Calculated properties

SnSi2O6 (C222) by SevenNet-l3i5 (machine-learned potential) => volume 16.6 Å³ per atom
ZnHgCdSe3 (P3m1, No. 156) by PBE => volume 28.0 Å³ per atom
CdO (Fm-3m, No. 225) by PET-MAD-S 1.6 (machine-learned potential) => volume 13.0 Å³ per atom; vs experiment: volume 12.95 Å³/atom (diffraction)
ZrGeO4 (I-4m2), at 6 GPa by AM05 => volume 12.2 Å³ per atom; vs experiment: ZrGeO4 (I41/a) at ambient pressure: volume 10.41 Å³/atom (diffraction)
CuPt-ordered InAs0.5Sb0.5 (R3m, No. 160), -1% biaxial strain in the (10-10) plane by CHGNet 0.3.0 (machine-learned potential) => volume 32.7 Å³ per atom
ordered Ge0.375Si0.625 (R3m, No. 160) by PET-OMAD-S (machine-learned potential) => volume 20.9 Å³ per atom
IrTiSi4 (R-3m, No. 166) by PBEsol => volume 15.5 Å³ per atom
TiFeCu2Se4 (I-42m, No. 121) by PBEsol => volume 21.0 Å³ per atom
WZrO5 (I4mm, No. 107) by PBE => volume 19.9 Å³ per atom
CoLaO3 (Imma, No. 74), no spin by PBE => volume 11.3 Å³ per atom; vs experiment: CoLaO3 (Pm-3m): volume 11.15 Å³/atom (diffraction)
CdGeO2 (P4/nmm) by rev-vdW-DF2 => volume 14.8 Å³ per atom
rock-salt InAs (Fm-3m, No. 225) by revPBE+D3(BJ) => volume 22.6 Å³ per atom; vs experiment: InAs (F-43m): volume 27.79 Å³/atom (diffraction)
FeNiGe (P63/mmc) by MACE-MPA-0 (machine-learned potential) => volume 12.2 Å³ per atom
WMo3N4 (P3m1), +1.6% biaxial strain in the (0001) plane by LDA => volume 9.9 Å³ per atom
VTi2ZrS8 (P2/m, No. 10) by PBEsol => volume 18.4 Å³ per atom
ordered PtGe0.25Si0.75 (Pm, No. 6) by PET-OMat-S (machine-learned potential) => volume 15.7 Å³ per atom
WMo2O9 (P-3m1, No. 164), at 5 GPa by PET-OMat-S (machine-learned potential) => volume 13.7 Å³ per atom
10H-ZnS, +1.5% uniaxial strain along [0001] by PBE => volume 20.3 Å³ per atom; vs experiment: unstrained ZnS (10-layer polytype, P63mc): volume 19.76 Å³/atom (diffraction)
LaCsCl4 (R-3m, No. 166), at 3 GPa by PBEsol => volume 29.5 Å³ per atom
Ni5PtCo2 (P4/mmm, No. 123) by EAM (force field) => volume 11.2 Å³ per atom
Ti5C2N3 (R-3m, No. 166), -1% biaxial strain in the (0001) plane by MACE-MPA-0 (machine-learned potential) => volume 9.7 Å³ per atom
ordered Ga0.5Al0.5P (P3m1, No. 156), P3m1 order with 38% unlike pairs by PET-OMat-S (machine-learned potential) => volume 20.9 Å³ per atom
ZnMg2O3 (P-3m1, No. 164), -0.5% uniaxial strain along [0001] by rigid-ion Morse (force field) => volume 9.3 Å³ per atom
B8NAs4Sb3 (P3m1, No. 156) by PBEsol => volume 14.4 Å³ per atom